Computed values

Formula & Space group & System & Theory & Remark & Result & experimental value \\
\hline
trigonal chromium antimony trisulfide (CrSbS3) & P3m1 & two-dimensional structure, 2 layers & rev-vdW-DF2 & doubtful & E_vac − E_F 5.23 eV & - \\
orthorhombic lithium thiogallate (LiGaS2) & Pmn2_1 & (100) facet, 13.3 Å film & LDA & doubtful: it includes the strain energy of another functional's geometry & surface formation energy 0.53 J m⁻² & - \\
BiSbTe3 & R3m & neutral Bi vacancy, 35-atom cell & PBE+D3 & doubtful & net magnetic moment of the simulation cell (spin only) 0.000 μ_B; largest atomic spin magnetic moment 0.000 μ_B & - \\
Sc6InGa2N9 & P-31m & - & PBE & - & density 5.296 g/cm³; mean nearest-neighbour distance 2.204 Å; lattice parameter along the a axis 5.535 Å; c lattice constant 7.682 Å; avg. distance from Ga to its 6 NNs 2.206 Å; avg. distance from In to its 6 NNs 2.290 Å & - \\
Pb2AlTaO6 & P4/mmm & - & PBEsol & - & computed E_g 1.47 eV & - \\
(010) MoPt2-type Pt2V surface & Immm & 3.8 Å film & PBEsol & doubtful: it includes the strain energy of another functional's geometry & surface formation energy 2.95 J m⁻² & - \\
Ta2N & P-31m & - & PET-MAD-S 1.6 (machine-learned potential) & - & bulk elastic modulus 240 GPa & Ta2N (phase not stated): bulk modulus 360 GPa \\
marcasite FeTe2 & Pnnm & - & PBE & - & ΔH_f -0.17 eV atom⁻¹ & formation enthalpy -17.2 kcal/mol (298 K) \\
(11-20) trigonal In2PSb surface & P3m1 & 4.4 Å film & HSE06+D3(BJ) & - & computed E_g 2.28 eV & - \\
orthorhombic platinum digermanide (PtGe2) & Pnnm & Bi substitutional on Ge, 1 in 16 & PBE & doubtful: it includes the strain energy of another functional's geometry & substitution energy E_sub 0.46 eV & - \\
orthorhombic cesium peroxide (CsO) & Immm & (010) facet, 12.7 Å film & PBEsol & - & computed E_g 1.21 eV & - \\
(10-10) B4 magnesium oxide surface & - & 11.4 Å film & rigid-ion Morse (force field) & - & surface formation energy 1.22 J m⁻² & MgO (Fm-3m): mean surface energy 1.2 J/m² (approximate) \\
orthorhombic PtSi & Pnma & - & LDA & doubtful: it includes the strain energy of another functional's geometry & ΔH_f -0.73 eV atom⁻¹ & formation enthalpy -120 kJ/mol (298.15 K) \\
As4S3Se3 & - & neutral Se vacancy defect (site 3 of 3) in a sheet, 30-atom cell & PBE & doubtful & VBM depth below vacuum 5.20 eV & - \\
tetragonal gallium aluminum phosphide (GaAlP2) & P-4m2 & (100) facet, 13.6 Å film & PBEsol+D3 & doubtful: it includes the strain energy of another functional's geometry & surface formation energy 1.10 J m⁻² & - \\
triclinic Hf2SnSiO8 & P-1 & - & PBEsol & - & hole conductivity effective mass (directional harmonic mean) 2.041 mₑ; E_mix (ref. SnSi3O8 and SnHf3O8, both C2/m) 58.94 meV/atom & - \\